- orthorhombic HFeSe2 [No. 58]: MACE-MPA-0 (machine-learned potential) volume 14.4 Å³ per atom
- monoclinic ordered Ge0.75Si0.25O2 [No. 10], uniaxial [001] strain of +0.8%: PET-OMat-S (machine-learned potential) volume 9.4 Å³ per atom
- monoclinic SnHfSSe3 [No. 6]: r2SCAN+D3(BJ) volume 25.3 Å³ per atom
- rhombohedral ZnGaPS [No. 160], -0.5% isotropic strain within the (0001) plane: SevenNet-l3i5 (machine-learned potential) volume 20.5 Å³ per atom
- tetragonal ordered CdTe0.5Se0.5 [No. 115], -2.4% isotropic strain within the (110) plane: Stillinger-Weber (force field) volume 29.9 Å³ per atom
- trigonal ZnGe2SiO5 [No. 156]: rev-vdW-DF2 volume 13.0 Å³ per atom
- simple cubic elemental bismuth [No. 221]: SCAN volume 33.8 Å³ per atom [expt.: Bi (R-3m): volume 35.38 Å³/atom (diffraction)]
- Sn2PbSeTe2 [P3m1]: AM05 volume 30.3 Å³ per atom
- α-quartz-type carbon dioxide, under an applied pressure of 10 GPa: GGA-PBE volume 7.0 Å³ per atom [expt.: CO2 (Pa-3) at ambient pressure: volume 14.82 Å³/atom (150 K, diffraction)]
- tetragonal Sr2ZrMnO6 [No. 123]: GGA-PBE (remark: not the ground state) volume 12.8 Å³ per atom
- orthorhombic LiYAgP2 [No. 47], uniaxial [010] strain of -1%: vdW-DF-cx volume 17.2 Å³ per atom
- β-trisilicon tetranitride, -2.4% isotropic strain within the (10-10) plane: RPBE volume 10.4 Å³ per atom [expt.: unstrained Si3N4 (P63/m): volume 10.39 Å³/atom (200 K, diffraction)]